At the DD-RSH-CAM with spin-orbit coupling level, Cs2AgVS4 (Fddd) shows a theoretical smallest vertical gap relative to the band gap Eg, both from DD-RSH-CAM of 0.34 eV. At the DFT-r2SCAN level, Mn6GeSi (P4/mmm) shows a maximum local magnetic moment of 3.55 Bohr magnetons, a saturation magnetisation μ_0M_s of 0.26 T, an abs(P(EF)) of 70 % and a FM stabilisation energy against the most favourable competing order of -193 meV per magnetic atom. At the DFT-r2SCAN level, stannite-type Cu2MnGeSe4 shows a mass per unit volume of 5.31 g/cm^3, an E_compound − E_competing phases of 8 meV per atom and a cohesive energy (E_coh) of 3.58 eV atom⁻¹. In the lab, Cu2MnGeSe4 (orthorhombic, Pmn21) shows a density of 5.29 g/cm³ (calculated from lattice parameters). At the DFT-r2SCAN level, barium silver gold oxide (Ba4AgAuO6) (Cmcm) shows a volume of 18.3 Å³/atom. As measured, Ba4AgAuO6 (Cmcm) has a volume of 18.22 Å³/atom (diffraction). According to DFT-r2SCAN, the (111) surface of Nb6PdGa intermetallic (Pm-3) (remark: on (111), next to Nb) has a r2SCAN activation energy for dissociation of adsorbed N2 of 0.34 eV, a r2SCAN energy of N2 fragments coadsorbed on neighboring sites of -4.30 eV and a r2SCAN TS energy for N2 dissociation relative to the gas-phase molecule and clean surface of -1.970 eV. At the DFT-r2SCAN level, Co3Ni5 intermetallic (P2/m) shows a volume of 10.6 Å³/atom. According to DFT-r2SCAN, ZnNi2O4 (I41/a) has a magnetic moment of 0.29 μB/atom. According to r2SCANh, CaTm2Te4 (P2/m) has a formation enthalpy of -1.76 eV atom⁻¹. At the DFT-r2SCAN level, RuNbO4 (C2/m) shows a volume of 11.2 Å³/atom. At the DFT-HSE06 level, lithium thallium oxide (LiTl5O8) (F-43m) shows a magnetic moment of 0.00 μB/atom. At the derived from HSE06+D3, and from the study of doping limits (r2SCAN, against HSE06's band edges) level, chalcopyrite cadmium silicon diphosphide shows an energy span from the hole-doping limit to the electron-doping limit of 2.08 eV. At the r2SCAN+rVV10 level, SrCaCu (Cmcm) shows a lowest E_f (antisite pair) of 0.16 eV. According to DFT-r2SCAN, titanium cobalt germanide (TiCo4Ge3) (P4/mmm) has a bulk modulus of 185 GPa. According to DFT-r2SCAN, the neutral gallium vacancy in LaPd2Ga intermetallic (Pnma) (Ga-rich) has a defect formation energy of 2.02 eV. According to DFT-HSE06, lithium orthothioborate (Pnma) has a theoretical Eg^dir of 4.14 eV. According to DFT-r2SCAN, La5B2N6(010) (C2/m) has a surface formation energy of 1.16 J/m². At the DFT-r2SCAN level, strontium hafnium tungsten oxide (Sr24Hf3WO32) (P4/mmm) (remark: the magnetic order is undecided) shows a maximum local magnetic moment of 0.88 Bohr magnetons, a saturation magnetisation μ_0M_s of 0.02 T and a FM stabilisation energy against the most favourable competing order of 0.0 meV per magnetic atom. At the the study of doping limits (r2SCAN+rVV10, against HSE06's band edges) level, CaDy2Te4 (P2/m) shows an upper limit of the Fermi level under n-type doping, measured down from the CBM of -0.41 eV and a p-type doping limit relative to the valence band maximum of 0.35 eV. At the HSE06 without dispersion (on r2SCAN+rVV10's structures) level, Bi2O2(TeO3) (Aem2) (scheme: MBD-FI, parts: layers) shows a HSE06 exfoliation energy without dispersion correction of 11.0 meV Å⁻². At the r2SCAN+rVV10 level, the (010) surface of CuAlTeS (Cc) shows a depth of the conduction band minimum below the vacuum level in semilocal DFT of 3.57 eV and an ionization energy (IE) calculated with a semilocal XC functional of 5.36 eV. At the the study of a molecule's splitting in DFT (r2SCAN, on a path from the gas that only a learned potential relaxed) level, CsCl-type LaIn(110) (remark: on (110)) shows a ΔE‡_diss from H2(g) (r²SCAN) of 0 eV. At the r2SCAN+rVV10 level, Cs2PbO2 (P-1) shows a volume of 27.8 Å³/atom. At the DFT-r2SCAN level, Ca2YSbO6(10-1) (P21/c) shows a surface formation energy of 1.36 J/m². At the r2SCAN+U level, Sc2In4O9 (P-3c1) shows a formation enthalpy of -2.57 eV atom⁻¹.